First-principles data

| Formula | Symmetry | System | Theory | Remark | Result | observed |
|---|---|---|---|---|---|---|
| CsNpAgS3 | #63 | biaxially strained by +1.2% in the (001) plane | LDA+SOC | - | total magnetic moment per atom 0.42 μB/atom | - |
| Hf7Mn2 | #12 | - | r2SCAN | - | DOS within ~0.2 eV of E_F 0.685 states/eV per atom | - |
| AgPbSeF | P4/nmm | +1% biaxial strain in the (001) plane | HSE06 | - | a 4.188 Å; cell length c 9.374 Å; calculated density 8.344 g/cm³; mean NN distance 2.671 Å; shortest F–neighbor distance in the first coordination shell 2.562 Å; distance from F to its farthest first-shell neighbor 2.562 Å | - |
| Ca2ScMoO6 | #12 | - | vdW-DF-cx | doubtful | maximum spin magnetic moment on a single atom 0.000 μB | - |
| Mg2As2O7 | #12 | fixed Mg2Ta2O7 cell | PBEsol | - | theoretical minimum direct band gap 2.260 eV | - |
| tetragonal AgInSe2 | - | +1.6% strain applied along the [001] axis | SevenNet-l3i5 (machine-learned potential) | - | average volume per atom 29.1 Å³ per atom | unstrained AgInSe2 (I-42d): volume 27.00 Å³/atom (diffraction) |
| Y3ZnN | #123 | - | SevenNet-0 (machine-learned potential) | without LO-TO splitting | top zone-centre optical mode 315 cm^-1 | - |
| C16H11N3 | #2 | - | SCC-DFTB+LJ (tight binding) | - | theoretical minimum direct band gap 2.400 eV | - |